Simulation summary

Calculations on Cl₄La₄SSe₃ in Pm (+2.4% biaxial strain in the (001) plane) with DFT (PBEsol) yield an E(ε) − E(0) of 9.864 meV atom⁻¹ and a mean biaxial stress (tension positive) of 2.651 GPa.
With DFT (r2SCAN), we obtain for GeInS in P4/nmm a heat of formation of -0.11 eV/atom.
Calculations on CaBiSe3 in C2/m with DFT (r2SCAN) yield a lowest optical-branch frequency at the BZ center (negative for an imaginary mode) of -31.29 cm⁻¹.
With HSE12, we obtain for AuNi₂ in I4/mmm (remark: doubtful: it relaxed to a cell whose proportions differ from the given one's by over 8%) a N(E) within ~0.2 eV of E_F of 0.364 states/eV per atom, a DOS spin polarization near E_F of -53.67 % and a largest on-site spin moment of 1.122 μB.
Calculations on Co₂CuZr₂ in Immm with hybrid DFT (HSE06) yield a N(E) within ~0.2 eV of E_F of 0.542 states/eV per atom.
With rigid-ion Morse (force field), we obtain for Mg₅O₆Zn in P-6m2 (+2% biaxial strain in the (11-20) plane) an E(ε) − E(0) of 4.062 meV atom⁻¹ and a mean biaxial stress (tension positive) of 2.933 GPa.
Calculations on B₂C₂Ca in I4/mcm with DFT (r2SCAN) yield an atomic volume of 10.6 A^3/atom.
Calculations on rock-salt SrO in Fm-3m (+2.4% shear strain between [001] and [110]) with DFT (PBEsol) (remark: without LO-TO splitting) yield a highest Γ-point phonon frequency of 207 cm⁻¹. As measured, unstrained SrO (Fm-3m) has a highest zone-centre phonon of 224.2 cm⁻¹ (TO mode).
With r2SCAN-L, we obtain for CaCo₂Zr₂ in I4/mmm a N(E) within ~0.2 eV of E_F of 0.817 states/eV per atom.
Calculations on AlPtW in P4/nmm with EAM (force field) yield a bulk modulus of 135 GPa.
Calculations on ScBi3As4O16 in P2 with HISS (remark: doubtful) yield a hole effective mass (harmonic mean over directions) of 0.826 mₑ.
Calculations on AuCuInGaTe4 in I-4 with DFT (PBEsol) yield an elastic tensor component C44 of 27.63 GPa, a ν_H of 0.328, a polycrystalline longitudinal elastic wave velocity v_l of 3.458 km/s, a polycrystalline transverse sound velocity of 1.749 km/s and a Θ_D (elastic) of 188.9 K.
With DFT (r2SCAN), we obtain for MgYScPt2 in I-4m2 a N(E) within ~0.2 eV of E_F of 0.670 states/eV per atom.
With DFT (PBEsol), we obtain for PbSiSn₂ in I-42d (-2% uniaxial strain along [110]) a N(E) within ~0.2 eV of E_F of 0.080 states/eV per atom, an E(ε) − E(0) of 2.538 meV atom⁻¹ and a stress along the uniaxial loading direction (positive for tension) of -1.274 GPa.
Calculations on Ca4BiS2I in I4/mmm with DFT (PBEsol) yield a maximum zone-centre vibrational frequency of the computational cell of 233.7 cm⁻¹.
With M06-HF, we obtain for C40 tungsten silicide (+1.6% uniaxial strain along [11-20], other dimensions held) a calculated energy band gap of 4.80 eV. Measurements on WSi2 (hexagonal, P6222) find a band gap of 0.4 eV (film, from temperature dependence of resistivity, resistivity versus temperature).